Task: estimate the PBEsol+D3 result for SrMg2As2 (P-3m1).
Answer: heat of formation -1.0 eV atom⁻¹

Task: estimate the HSE result for Ra3Sr3SO5 (Cm) (remark: doubtful: it includes the strain energy of another functional's geometry).
Answer: heat of formation -2.4 eV atom⁻¹

Q: What does HSE give for InZr2Ti (P4/mmm) (remark: doubtful: it includes the strain energy of another functional's geometry)?
A: The heat of formation is -0.2 eV atom⁻¹.

Q: What does TM give for YZrSb2 (R-3m)?
A: The heat of formation is -0.9 eV atom⁻¹.

Q: What does rSCAN give for Ba2TiPdO6 (Fm-3m)?
A: The heat of formation is -2.5 eV atom⁻¹.

Task: estimate the optB88-vdW result for TaTiRh4Al6 (I4/mmm).
Answer: heat of formation -0.8 eV atom⁻¹

Task: estimate the HSE result for TaTiWMo (P4mm).
Answer: heat of formation 0.0 eV atom⁻¹

Q: What does HSE give for LiRu2Si (Fm-3m)?
A: The heat of formation is -0.4 eV atom⁻¹.

Task: estimate the GGA-PBEsol result for InNbS4 (P2/c).
Answer: heat of formation -0.7 eV atom⁻¹

Q: What does GGA-PBEsol give for MgGa2PbN4 (I-42m)?
A: The heat of formation is -0.3 eV atom⁻¹.

Q: What does LDA give for SrI2 (P-62m)?
A: The heat of formation is -2.1 eV atom⁻¹.
In the lab, SrI2 (Pbca) shows a formation enthalpy of -562 kJ/mol (quoted from a thermochemical compilation).

Q: What does PET-OMat-S+D3(BJ) (machine-learned potential) give for Ti4Ni4In2SbAs (I-4)?
A: The heat of formation is -0.5 eV atom⁻¹.